Benchmark for α-PdCl2

### Density
| source | value | notes |
|---|---|---|
| optB86b-vdW | 4.31 g/cm³ | calculated |
| r²SCAN | 4.01 g/cm³ | calculated |
| r2SCAN+rVV10 | 4.37 g/cm³ | calculated |
| HSE06+D3 | 4.33 g/cm³ | calculated |
| lab | 4 g/cm³ | orthorhombic, 291 K |

### Formation energy
| source | value | notes |
|---|---|---|
| HSE06+D3 | -0.649 eV/atom | calculated |
| r2SCAN+rVV10 | -0.675 eV/atom | calculated |
| r²SCAN | -0.639 eV/atom | calculated |
| optB86b-vdW | -0.604 eV/atom | calculated |
| lab | -189.9 kJ/mol, or -0.6561 eV/atom | formation enthalpy, 298 K |
| lab | -41.39 kcal/mol, or -0.5983 eV/atom | formation enthalpy, orthorhombic, 298 K |

### Volume
| source | value | notes |
|---|---|---|
| r²SCAN | 24.49 Å³/atom | calculated |
| optB86b-vdW | 22.77 Å³/atom | calculated |
| r2SCAN+rVV10 | 22.43 Å³/atom | calculated |
| HSE06+D3 | 22.67 Å³/atom | calculated |
| lab | 23.33 Å³/atom | diffraction |